Within GGA-PBEsol, tetragonal Mg1 Se2 Sn1 (space group #129) (2 + 2 superlattice) is found to have a mean atomic volume of 23.8 Å^3/atom. orthorhombic Cd1 Co2 Nd1 (space group #51) was studied in PET-OMat-S (machine-learned potential), where its elastic-constant Debye temperature T<sub>D</sub> equals 269.4 K. monoclinic Ge4 S1 Se1 Te2 (space group #6) (2 + 2 superlattice) was studied in r²SCAN+rVV10, where its median energy of optical transitions equals 2.675 eV. Within GGA-PBEsol, cubic La1 Os4 Y1 (space group #216) (1 + 1 superlattice) is found to have a density of states within about 0.4 eV of the Fermi energy of 1.116 states/eV per atom, a G<sub>H</sub> of 12.50 GPa, a Young's modulus (Voigt–Reuss–Hill average) of 36.78 GPa, a Γ-point frequency of the computational cell's topmost phonon branch of 203.8 cm-1 and a ν (Hill average) of 0.471. cubic Fe1 V1 (space group #221) was studied in LDA (remark: doubtful: it includes the strain energy of another functional's geometry), where its formation enthalpy equals -0.20 eV per atom. Within rVV10, ZrWSe4 (space group R3m) (2 + 2 superlattice) is found to have a density of states within about 0.4 eV of the Fermi energy of 0.284 states/eV per atom, a G<sub>H</sub> of 21.55 GPa, a Young's modulus (Voigt–Reuss–Hill average) of 55.60 GPa, an elastic constant C<sub>11</sub> of 126.6 GPa, an elastic constant C<sub>12</sub> of 50.97 GPa and an elastic constant C<sub>13</sub> of 12.87 GPa. CrP (space group P63/mmc) was studied in LDA, where its mean atomic volume equals 11.7 Å^3/atom. In the lab, CrP (Pnma) shows a volume of 12.47 Å³/atom (diffraction). B2 MnRh was studied in BLYP, where its density of states within about 0.4 eV of the Fermi energy equals 0.771 states/eV per atom, its electron spin polarization in an energy window around E<sub>F</sub> equals 68.00 % and its largest on-site spin moment equals 3.374 μB. Measurements on MnRh (tetragonal CuAu (L1_0) type, P4/mmm) find an ordered moment of 2.3 μB (for Mn, 77 K, neutron diffraction). Zr3Ta3AlIr (space group R32) (2 + 2 superlattice) was studied in BEEF-vdW, where its density of states within about 0.4 eV of the Fermi energy equals 0.850 states/eV per atom. monoclinic Hf1 Se2 Te6 Ti2 Zr1 (space group #6) (1 + 1 superlattice) was studied in LDA (remark: doubtful: it includes the strain energy of another functional's geometry), where its formation enthalpy equals -0.89 eV per atom. Within MACE-MPA-0 (machine-learned potential), monoclinic Bi1 Ni1 Sb1 Sn1 (space group #6) (1 + 1 superlattice) is found to have a mean atomic volume of 30.2 Å^3/atom. Within r²SCAN, orthorhombic Ga1 La1 Te2 (space group #31) is found to have a formation enthalpy of -1.26 eV per atom. Within r²SCAN, LiNbO3-type ZnGeO3 (space group R3c) is found to have a median energy of optical transitions of 10.30 eV. Within LDA, Sc2ZrO (space group P63/mmc) is found to have a density of states within about 0.4 eV of the Fermi energy of 0.935 states/eV per atom. orthorhombic As1 Ge2 P1 (space group #38) (3 + 3 superlattice) was studied in LDA (remark: doubtful: the k-mesh, or the interpolation on it, may be too coarse), where its density of states within about 0.4 eV of the Fermi energy equals 0.245 states/eV per atom. Cu3Ni3Li2 (space group R-3m) (1 + 1 superlattice) was studied in MACE-MPA-0 (machine-learned potential), where its G<sub>H</sub> equals 48.42 GPa, its Young's modulus (Voigt–Reuss–Hill average) equals 126.8 GPa, its ν (Hill average) equals 0.310, its polycrystalline P-wave velocity equals 5.049 km/s, its aggregate shear-wave velocity V<sub>S</sub> equals 2.651 km/s and its elastic-constant Debye temperature T<sub>D</sub> equals 391.4 K.